| formula | space group | system | functional | remark | result | lab value |
|---|---|---|---|---|---|---|
| cubic sodium selenoantimonate | I-43m | +1% biaxial strain in the (001) plane | PET-OMat-S (machine-learned potential) | - | cell volume per atom 27 Å³/atom | unstrained Na3SbSe4 (I-43m): volume = 26.38 Å³/atom (diffraction) |
| hcp magnesium | P63/mmc | at 0.5 GPa | PBEsol | doubtful | DOS near E_F (about ±0.2 eV) 0.371 states/eV per atom | - |